DFT results

Q: What does HSE06@PBE give for Al$_{3}$Ga$_{3}$InP$_{7}$ (Cm)?
A: The computed energy band gap is 2.2 eV.

Task: estimate the GW (G0W0@PBE) result for AgNbO$_{3}$ (Pm$\bar{3}$m).
Answer: computed energy band gap 2.4 eV
As measured, AgNbO3 (phase not stated) has a band gap of 2.9 eV.

Task: estimate the GW (G0W0@PBE) result for ZrHfO4 (P-4m2).
Answer: computed energy band gap 5.9 eV

Task: estimate the PBE0@PBE result for AlIn$_{3}$O$_{6}$ (R3).
Answer: computed energy band gap 3.8 eV

Task: estimate the SCAN result for BrClK$_{2}$ (R$\bar{3}$m) (ε$_{biax}$ = +2.25% in the (0001) plane).
Answer: computed energy band gap 5.3 eV

Q: What does GGA-PBEsol give for GaInSb$_{2}$ (C222)?
A: The computed energy band gap is 0.0 eV.
When Ga0.5In0.5Sb (alloy, F-43m) is measured, the band gap is 0.43 eV.

Task: estimate the LDA result for AgI$_{3}$Rb$_{2}$ (P$\bar{3}$m1).
Answer: computed energy band gap 2.1 eV

Q: What does r²SCAN give for Al$_{2}$Sb$_{5}$Sc$_{2}$Y (R3m)?
A: The computed energy band gap is 0.0 eV.

Task: estimate the r²SCANh result for tetragonal O$_{3}$PbTi (P4mm) (ε$_{biax}$ = +1% in the (001) plane).
Answer: computed energy band gap 3.0 eV

Q: What does GW (G0W0@PBE) give for RbNaF2 (R-3m)?
A: The computed energy band gap is 9.1 eV.

Task: estimate the GGA-PBE result for O$_{6}$Pb$_{2}$TiZr (Pmm2) (uniaxial [001] strain of +2%).
Answer: computed energy band gap 2.4 eV

Task: estimate the HSE06@PBE result for As$_{3}$Ga$_{5}$P$_{2}$ (Cm).
Answer: computed energy band gap 1.8 eV
Experiment gives GaAs0.6P0.4 (alloy, F-43m) a band gap of 1.91 eV (300 K).